Computed values

| Compound | Symmetry | System | Method | Remark | Result | experiment |
|---|---|---|---|---|---|---|
| tetragonal Bi2 Te1 Tl1 (001) surface | P4/mmm | - | r2SCAN+rVV10 | perhaps lowered by a distortion | specific surface energy 0.39 J/m^2 | - |
| MgCu4In | F-43m | - | r2SCAN meta-GGA | - | magnetic moment per atom 0.00 Bohr magnetons per atom | - |
| orthorhombic Ga1 O3 Sc1 | Pna21 | - | an optimally tuned hybrid (PBE-based) | - | tuned SR EXX fraction 27.1 %; Wannier spread Ω of the orbital used for tuning 1.04 Å² | - |
| trigonal N2 Sn3 Sr9 | P-3m1 | - | r2SCAN, harmonic | - | lowest Γ-point optical phonon frequency (r2SCAN, negative if imaginary) 36 cm⁻¹; r2SCAN frequency of the highest-lying Γ phonon before the LO-TO correction 379 cm⁻¹; minimum r2SCAN phonon frequency at cell-doubling zone-boundary points (negative if imaginary) 19 cm⁻¹; r2SCAN most negative phonon frequency (0 if no imaginary modes) 0 cm⁻¹; ω_max (r2SCAN) 384 cm⁻¹; ⟨ωph⟩ (r2SCAN) 131 cm⁻¹ | - |
| Mg2CdSe3 | Cmc21 | - | r2SCAN+rVV10 | - | calculated VBM–CBM gap 2.54 eV | - |
| monoclinic B1 S1 Se2 Tl3 | P21/m | - | r2SCAN+rVV10 with the gap of HSE06, with independent particles | - | highest principal refractive index n_max (1550 nm) 3.15 | - |
| monoclinic O15 Pb5 Ti2 Zr3 | Cm | - | HSE06 hybrid DFT | - | calculated VBM–CBM gap 3.86 eV | - |
| monoclinic Br4 Na1 Nd1 (11-1) surface | P2/c | - | r2SCAN+rVV10 | perhaps lowered by a distortion | specific surface energy 0.24 J/m^2 | - |
| rhombohedral La1 Se2 Tl1 | R-3m | - | DD-r2SCANH with spin-orbit coupling | - | calculated VBM–CBM gap 2.57 eV | - |
| Y5Cd4Al | P4/mmm | - | G0W0 from r2SCAN | - | hot-electron lifetime at 2 eV (G0W0) 3.9 fs; G₀W₀ IMFP for 2 eV electrons 1.4 nm; G₀W₀ IMFP for 5 eV electrons 0.43 nm; hot-hole lifetime at 2 eV (G0W0) 2.9 fs; hole λ_inel (2 eV, G₀W₀) 1.7 nm | - |
| tetragonal Au1 Nb1 (001) surface | P4/nmm | - | r2SCAN meta-GGA | - | specific surface energy 1.65 J/m^2 | - |
| monoclinic As3 Sb1 Si2 Zn2 | C2 | - | perturbation theory (r2SCAN) | - | electronic dielectric constant supplied to AMSET 12.0 | - |
| orthorhombic Ga1 N2 Sc1 | Pmc21 | wavelength: 266, thickness: 1000, diameter: 30, bias: 2, gap: HSE06, bands: semilocal | HSE06, with r2SCAN's spin-orbit correction | - | calculated band gap energy Eg of the photodiode material 3.65 eV | - |
| In3SiO6 | R-3 | - | r2SCAN meta-GGA | - | mean atomic volume 12.0 Å^3/atom | - |
| orthorhombic Co1 Cu1 Mg2 N2 | Pmmm | - | r2SCAN meta-GGA | - | mean atomic volume 12.3 Å^3/atom | - |
| triclinic FeVO4 | P-1 | - | r2SCAN+U | without scattering by spins | lattice thermal conductivity along the a axis at 300 K from the Boltzmann transport equation with r2SCAN+U 3.58 W m⁻¹ K⁻¹; lattice thermal conductivity along the b axis at 300 K (BTE, r2SCAN+U) 3.50 W m⁻¹ K⁻¹; c-axis lattice thermal conductivity at 300 K from the Boltzmann transport equation with r2SCAN+U 3.26 W m⁻¹ K⁻¹; phonon thermal conductivity κph in the direction where it is highest, from the Boltzmann equation with r2SCAN+U at 300 K 3.74 W m⁻¹ K⁻¹; directionally averaged isotopically pure lattice thermal conductivity κ_lat at 300 K from the Boltzmann transport equation with r²SCAN+U 3.47 W m⁻¹ K⁻¹ | - |
| tetragonal Al2 P1 Sb1 | I-42d | - | Boltzmann equation in r2SCAN+rVV10 | - | fraction of the phonon thermal conductivity carried by interband tunneling at 300 K (r2SCAN BTE) 0.45 %; ratio of the largest to the smallest principal lattice thermal conductivity at 300 K in r2SCAN with van der Waals interactions 1.08; lowest directional κL at 300 K (r2SCAN+vdW) 30.23 W m⁻¹ K⁻¹; mean fractional phonon linewidth ⟨Γ/ω⟩ at T = 300 K from vdW-corrected r²SCAN 0.4 %; r2SCAN BTE lattice thermal conductivity at 300 K, averaged over x, y and z 31.93 W m⁻¹ K⁻¹ | - |
| tetragonal Ge1 Hg2 Se4 | I-4 | - | HSE06 hybrid DFT | - | calculated smallest direct band-gap energy Eg,dir 1.24 eV | band gap 1.17 eV (powder, UV-vis diffuse reflectance) |
| LaB3O6 | C2/c | - | Boltzmann equation in r2SCAN | - | fraction of the phonon thermal conductivity carried by interband tunneling at 300 K (r2SCAN BTE) 7.44 %; κL,max/κL,min at 300 K (r2SCAN, BTE) 3.01; lattice thermal conductivity along the least conductive direction at 300 K (r2SCAN) 3.40 W m⁻¹ K⁻¹; mean relative phonon linewidth at 300 K (BTE, r2SCAN) 1.65 %; r2SCAN BTE lattice thermal conductivity at 300 K, averaged over x, y and z 5.70 W m⁻¹ K⁻¹ | - |
| tetragonal Co1 La1 Si3 | I4mm | - | r2SCAN meta-GGA | - | ρ(300 K) 27.7 μΩ-cm | - |
| orthorhombic Cs2 O4 Te1 (100) surface | Pnma | - | r2SCAN+rVV10 | - | specific surface energy 0.34 J/m^2 | - |
| BaFe2O4 | Cmc21 | - | r2SCAN+U | - | formation energy -2.17 eV per atom | - |
| hexagonal Hf6 Ni1 Sb2 | P-62m | - | r2SCAN meta-GGA | - | magnetic moment per atom 0.00 Bohr magnetons per atom | - |
| BiMoO4 | Cmcm | (102) surface | r2SCAN meta-GGA | - | vacuum work function 4.73 eV | - |